Task: estimate the DFT-HSE06 result for Ge1 P4 Sn1 Zn2 [I-4].
Answer: V/N 21.4 Å³ per atom

Task: estimate the rMS-RPBEl result for Ga3PSb2 [I-4m2] (at 0.5 GPa).
Answer: V/N 26.0 Å³ per atom

In experiments on SiO2 (P3221) at ambient pressure, the volume is 12.54 Å³/atom (diffraction).
Q: What does PET-OMat-S (machine-learned potential) give for α-quartz silica (at 4 GPa)?
A: The V/N is 12.2 Å³ per atom.

Task: estimate the DFT-PBEsol result for As3 Ga1 In3 P1 [Pmm2].
Answer: V/N 26.0 Å³ per atom

In experiments on ZnS (F-43m), the volume is 19.84 Å³/atom (diffraction).
Q: What does DFT-r2SCAN give for zincblende zinc sulfide [F-43m]?
A: The V/N is 19.5 Å³ per atom.

Q: What does vdW-DF give for La3AuN3 [P4/mmm]?
A: The V/N is 19.4 Å³ per atom.

Task: estimate the HISS result for C1 Hf4 N3 [Pmmm].
Answer: V/N 11.7 Å³ per atom

Q: What does TM give for Ge1 Sc3 Se2 [Immm] (uniaxial [100] strain of +1.5%)?
A: The V/N is 20.4 Å³ per atom.